Simulation summary

BaCaCuF6 (No. 74) | HSE06 | theoretical band gap 4.74 eV
Bi2Ta6O19 (No. 193) | r²SCAN | Bi 6s PDOS per atom integrated over occupied states 1.5 | occupied Bi 6s band center relative to the Fermi level -8.74 eV | Bi 6p PDOS per atom integrated over occupied states 1.1 | occupied Bi 6p band center relative to the Fermi level -4.81 eV | Ta 5d PDOS per atom integrated over occupied states 2.3 | occupied Ta 5d band center relative to the Fermi level -4.74 eV
BaAg2GaS4 (No. 23) | r²SCAN | Re(ε) at 633 nm 4.1 | Im(ε) at 633 nm 2.0
BiCr2SbO8 (Cmmm) | r2SCAN+U | energy above the convex hull 77 meV atom⁻¹ | ρ 6.91 g cm⁻³ | energy of formation including the spin-orbit interaction -1.727 eV atom⁻¹
calcium metaborate (No. 173) | r²SCAN | E_form -2.90 eV atom⁻¹ [experimental value: CaB2O4 (Pbcn): formation enthalpy -2031 kJ/mol, or -3.0071 eV/atom (298 K)]
BaMn2V2O8 (No. 148) | r2SCAN+U | atomic volume 13.3 Å³/atom [experimental value: BaMn2V2O8 (I41/acd): volume 13.03 Å³/atom (diffraction)]
SnTa3Te6 (No. 193) | r2SCAN+rVV10 | Sn 5s PDOS per atom integrated over occupied states 1.9 | occupied Sn 5s band center relative to the Fermi level -6.40 eV | Sn 5p PDOS per atom integrated over occupied states 1.9 | Ta 5d PDOS per atom integrated over occupied states 4.2 | occupied Ta 5d band center relative to the Fermi level -2.29 eV | Te 5s PDOS per atom integrated over occupied states 1.7
Pa2SeBr8 (No. 12) | r2SCAN+rVV10 | conduction-band mass along the layers 8.0 m_e | conduction-band density-of-states effective mass 16 m_e | effective density of states for electrons at T = 300 K 1.6e+21 cm⁻³ | ΔE to next CB 0.00 eV | hole effective mass mp* 1.1 m_e | intralayer hole effective mass 0.77 m_e
LaZn2Ga (No. 194) | r²SCAN | avg. Bader vol. (La) 23.5 Å3 | avg. Bader vol. (Zn) 18.8 Å3 | avg. Bader vol. (Ga) 22.3 Å3
Tb2Tl (Pmmn) | r²SCAN | ρλ along the worst axis 49.1 ×10⁻¹⁶ Ω m² | charge-current spin polarization Pj 19 %
Mn2RhIr9 (No. 123) | r2SCAN with spin–orbit coupling | magnetic anisotropy constant K -10.5 MJ/m³ | E_MAE -5.5 meV per magnetic atom
Y6PtSb2 (P-62m) | r2SCAN+rVV10 | atomic volume 27.3 Å³/atom
HfAu3Al (No. 221) | r²SCAN | Hf 5d PDOS per atom integrated over occupied states 3.1 | occupied Hf 5d band center relative to the Fermi level -3.05 eV | Au 5d PDOS per atom integrated over occupied states 9.6 | occupied Au 5d band center relative to the Fermi level -5.16 eV | Al 3p PDOS per atom integrated over occupied states 2.7 | occupied Al 3p band center relative to the Fermi level -3.92 eV
lead disulfide (No. 140) | r2SCAN shifted to the HSE06 gap | ordinary-ray index of refraction at a wavelength of 589 nm 3.83 | index of refraction along c at a wavelength of 589 nm 3.50
U4C2N (No. 166) | r²SCAN | perceptual lightness L* 74 | a* (CIELAB colour) -1 | CIE 1976 b* coordinate -1 | colour coordinate C* (CIELAB) 1
MgSi(BO3)2 (No. 148) | r2SCAN shifted to the HSE06 gap | ordinary-ray index of refraction at a wavelength of 589 nm 1.73 | index of refraction along c at a wavelength of 589 nm 1.66